Q: What does DFT-LDA give for Cs4P2S5 (space group Cm)?
A: The conduction-band effective mass is 0.97 m₀.

Q: What does SCAN give for Ta3NbO10 (space group Pmm2, orthorhombic)?
A: The calculated lowest direct bandgap is 2.873 eV.

Task: estimate the WC result for a two-dimensional crystal of GeInSbTe4 (remark: doubtful).
Answer: E_vac − E_CBM 5.1 eV

Task: estimate the GGA-PBE result for Rb2GeS3 (space group C2/m, monoclinic) ((100)-plane biaxial strain: -0.5%).
Answer: atomic volume 32 Å3/atom
Experiment gives unstrained Rb2GeS3 (C2/m) a volume of 30.40 Å³/atom (296 K, diffraction).

Q: What does GGA-PBE give for YV6Sn6 (space group P6/mmm, hexagonal)?
A: The maximum site-projected spin moment is 0.000 Bohr magnetons.

Q: What does r2SCAN+rVV10 give for CdI2-type FeBr2 (space group P-3m1, trigonal)?
A: The net magnetic moment μ is 1.3 μ_B/atom.
Measurements on it find a saturation moment per atom of 1.416 μB (in a saturating field, 4.2 K, magnetization above the metamagnetic transition at 3.15 T).

Q: What does r²SCAN give for HfZrSi2O8 (space group C222, orthorhombic)?
A: The atomic volume is 11 Å3/atom.

Task: estimate the RPBE result for HfWO5 (space group Pmn21, orthorhombic) ([100] axis strained uniaxially by -1%).
Answer: energy relative to the unstrained structure 1.006 meV/atom and applied uniaxial stress (σ > 0 for tension) -2.199 GPa

Q: What does DFT-LDA give for YCuCoP2 (space group I-4m2)?
A: The atomic volume is 14 Å3/atom.

Task: estimate the r²SCAN result for HgGa2S4 (space group Ama2, orthorhombic) ((001)-plane biaxial strain: +1.2%).
Answer: atomic volume 23 Å3/atom
Experiment gives unstrained HgGa2S4 (I-4) a volume of 22.21 Å³/atom (diffraction).

Task: estimate the DFT-LDA result for B2CS (space group P3m1) (remark: doubtful: it relaxed to a cell whose proportions differ from the given one's by over 8%).
Answer: elastic stiffness c13 63.65 GPa, elastic stiffness c33 207.0 GPa, elastic stiffness c44 152.2 GPa, Voigt-Reuss-Hill Poisson ratio ν_VRH 0.121, longitudinal wave velocity of the polycrystalline aggregate 11.46 km s⁻¹ and polycrystalline transverse sound velocity 7.528 km s⁻¹

Task: estimate the bond-order (force field) result for Cd2SeTe (space group R3m, rhombohedral) ((0001)-plane biaxial strain: +1.2%).
Answer: energy relative to the unstrained structure 2.381 meV/atom and mean in-plane normal stress in the tension-positive convention 0.995 GPa